Simulation summary

| formula | space group | case | method | remark | result | experimental value |
|---|---|---|---|---|---|---|
| InGa5P6 | Cm | +3% biaxial strain in the (001) plane | GFN1-xTB (tight binding) | - | volume 24 Å³/atom | - |
| CsRbCd2F6 | Fm-3m, no. 225 | uniaxially strained by +1% along [111] | PW91 | - | calculated band gap 3.3 eV | - |
| Ga3PAs2 | Cm, no. 8 | - | SevenNet-l3i5 (machine-learned potential) | - | volume 23 Å³/atom | - |
| Ta2Mo | P-3m1, no. 164 | - | EAM (force field) | - | volume 17 Å³/atom | - |
| W2Mo2Se3Te5 | Pm, no. 6 | +1.5% biaxial strain parallel to (001) | r2SCAN+rVV10 | - | calculated band gap 0.0 eV | - |
| Pt2Co3Si10 | R-3m, no. 166 | - | PET-OMat-S (machine-learned potential) | - | shear modulus (Hill average) 46.34 GPa; Young's modulus (Hill average) 125.4 GPa; elastic constant C11 215.4 GPa; elastic constant C12 101.9 GPa; elastic constant C13 103.7 GPa; elastic constant C33 227.4 GPa | - |
| Nb3V2N5 | R-3m | at 6 GPa | DFT (PBE) | - | calculated band gap 0.0 eV | - |
| MgGeO2 | Cmc21, no. 36 | uniaxially strained by -0.75% along [010] | DFT (LDA) | - | hole mass (harmonic mean over directions) 0.941 m_e | - |
| Si2GeSn | P-4m2, no. 115 | -0.5% biaxial strain parallel to (110) | DFT (PBEsol) | without LO-TO splitting | top optical phonon 379 cm-1 | - |
| c-BN | - | under an applied pressure of 6 GPa | DFT (PBE) | - | lattice constant a 3.607 Å; density 3.513 g/cm³; mean distance to the nearest neighbour 1.562 Å; shortest distance from N to its first shell of neighbours 1.562 Å; longest distance from N to its first shell of neighbours 1.562 Å; change in volume -1.551 % | BN (cubic, zincblende, F-43m) at ambient pressure: density 3.48 g/cm³ (theoretical density); BN (zincblende, F-43m) at ambient pressure: a = 3.616 Å (X-ray powder diffraction) |
| orthorhombic Ba2SiO4 | Pnma, no. 62 | under an applied pressure of 6 GPa | DFT (PBEsol) | - | mean electron mass 0.65 m_e | - |
| RuNb2CN2 | C2/m, no. 12 | under an applied pressure of 8 GPa | SCAN | - | density of states within about 0.4 eV of the Fermi level 0.394 states/eV per atom | - |
| Ge3Si3N8 | R-3m, no. 166 | - | PBE+D2 | - | calculated smallest direct gap 1.655 eV | - |
| HfPtSe4 | P2/m, no. 10 | - | PBE+D3(BJ) | - | volume 22 Å³/atom | - |
| K5AgSe3 | P-62m, no. 189 | -0.75% biaxial strain parallel to (0001) | HSE06@PBE | - | calculated band gap 1.9 eV | - |
| TiTa2W2Cr | C2/m, no. 12 | - | DFT (PBE) | - | energy of formation -0.1 eV/atom | - |